First-principles data

Compound; Symmetry; Case; Theory; Average volume per atom [Å^3/atom]; expt.
Pd3Au; I4/mmm; -; GGA-PBEsol; 15.1; -
Nb3W2Mo; P2/m; -; r²SCAN; 16.8; -
omega-phase zirconium; -; -; HSEsol; 22.5; Zr (Im-3m): volume 23.72 Å³/atom (diffraction)
InS; R-3m; -; DFT-LDA; 25.2; InS (Pnnm): volume 23.29 Å³/atom (diffraction)
As4SeS3Br4; Cm, #8; -; HSE06+D3; 27.7; -
LiTaN2; R-3m, #166; -; SevenNet-0 (machine-learned potential); 10.7; -
CaPdCl5; C2/c, #15; -; SevenNet-0 (machine-learned potential); 27.3; -
IrPdCuGa; F-43m; +2% biaxial strain in the (001) plane; GGA-PBEsol; 13.5; -